{"compound": "Ge2SeTe", "system": "two-dimensional crystal", "method": "LDA", "remark": "doubtful: the result may have an error that comes from the set-up or the analysis", "electron band mass [m0]": 0.11}
{"compound": "B2 ScPt", "method": "SevenNet-0 (machine-learned potential)", "volume per atom [Å³/atom]": 18.1, "lab value": "volume = 17.45 Å³/atom (diffraction)"}
{"compound": "Pb2HfTiO6", "space_group": "I4mm", "method": "PBEsol+U", "theoretical energy band gap [eV]": 2.35}
{"compound": "BaFe2Al9", "space_group": "P6/mmm", "system": "-1.5% biaxial strain in the (0001) plane", "method": "PET-MAD-S 1.6 (machine-learned potential)", "volume per atom [Å³/atom]": 17.7}
{"compound": "SnSi3", "space_group": "P3m1", "system": "+1.5% shear strain between [11-20] and [0001]", "method": "r²SCAN", "⟨dNN⟩ [Å]": 2.433, "shortest Sn nearest-neighbour distance [Å]": 2.516, "d_max from Sn to its first coordination shell [Å]": 2.707}
{"compound": "HfZrN", "space_group": "Cmmm", "system": "-1% uniaxial strain along [010]", "method": "r²SCAN", "volume per atom [Å³/atom]": 15.7}
{"compound": "La4N2Se3", "space_group": "Pnnm", "method": "MACE-MPA-0+D3(BJ) (machine-learned potential)", "remark": "doubtful: it relaxed to a cell whose proportions differ from the given one's by over 8%; without LO-TO splitting", "highest Γ-point phonon frequency [cm-1]": 444}
{"compound": "Al2PAs", "space_group": "R3m", "system": "+2.4% biaxial strain in the (0001) plane", "method": "GGA-PBEsol", "volume per atom [Å³/atom]": 22.4}